Computed values

AgSbSe [Pnma]
functional: SOGGA
calculated band gap: 0.00 eV

intermetallic Ag₂Tl [Cm], lattice parameters set to Ag₂Al values
functional: r2SCAN+D4
calculated band gap: 0.00 eV

BaSbAuTe3 [P21/m]
functional: B1WC
calculated band gap: 1.01 eV

rutile HfO₂ [P4₂/mnm], (001)-plane biaxial strain: -2%
functional: DFT (r2SCAN)
calculated band gap: 4.65 eV
experiment: unstrained HfO2 (phase not stated): band gap = 5.8 eV (approximate value)

Cd₃Al₂Te₆ (cadmium aluminum telluride) [R3]
functional: DFT (LDA)
calculated band gap: 1.28 eV

intermetallic Mo₂RuCu [P4mm]
functional: DFT (r2SCAN)
calculated band gap: 0.00 eV

Ge₂SiC [Pmm2], (001)-plane biaxial strain: -1.5%
functional: hybrid DFT (HSE06)
calculated band gap: 0.00 eV

orthorhombic GeS [Pnma]
functional: r2SCANh
calculated band gap: 1.77 eV
experiment: band gap = 1.59 eV (single crystal, room-temperature absorption)

ZnHfN₂ (zinc hafnium nitride) [I4̄2d]
functional: hybrid DFT (HSE06)
calculated band gap: 3.25 eV

intermetallic Zr₂NbCo₆Sn₃ [Immm]
functional: DFT (r2SCAN)
calculated band gap: 0.00 eV

VGe₂ (vanadium germanide) [Fddd]
functional: DFT (PBEsol)
calculated band gap: 0.00 eV

In₄AlP₃Sb₂ [Imm2], at a pressure of 6 GPa
functional: DFT (PBEsol)
calculated band gap: 0.38 eV

Cu₄Zn₂Sn₂Se₇S [P1], at a pressure of 4.5 GPa
functional: hybrid DFT (HSE06)
calculated band gap: 0.91 eV

Hf₂ZrS₂Se₄ [C2/m], (001)-plane biaxial strain: -1%
functional: HSE06+D3(BJ)
calculated band gap: 0.82 eV

Te4As3PI4 [P3m1]
functional: DSH
calculated band gap: 1.33 eV

Ca2VO3 [Immm], -0.8% uniaxial strain along [010]
functional: DFT (r2SCAN)
calculated band gap: 2.20 eV